r2SCAN run on Ti3NbGa2N2 (P3m1) finished: V/N = 13.2 A^3/atom
rMS-RPBEl run on Al4P3Sb (P3m1) finished: V/N = 23.0 A^3/atom
optB88-vdW run on tetragonal hafnium molybdenum germanide HfMo₅Ge₂ (P4̄m2, No. 115) finished: V/N = 16.0 A^3/atom
N12 run on Sc2GaAl3N6 (P3m1) finished: V/N = 9.2 A^3/atom
r2SCAN run on orthorhombic N₃PZn₂ (Cmc2₁, No. 36), under biaxial strain of +2% in the (010) plane finished: V/N = 10.7 A^3/atom
GFN1-xTB (tight binding) run on trigonal ordered Sn₀.₂Si₀.₈C (P3m1, No. 156) finished: V/N = 11.7 A^3/atom
MACE-MPA-0 (machine-learned potential) run on monoclinic cesium sodium indium iodide Cs₂NaInI₄ (P2/m, No. 10), under biaxial strain of +2% in the (001) plane finished: V/N = 49.8 A^3/atom
LAK run on wurtzite InAs (P63mc) finished: V/N = 30.0 A^3/atom; vs observed: InAs (F-43m): volume = 27.79 Å³/atom (diffraction)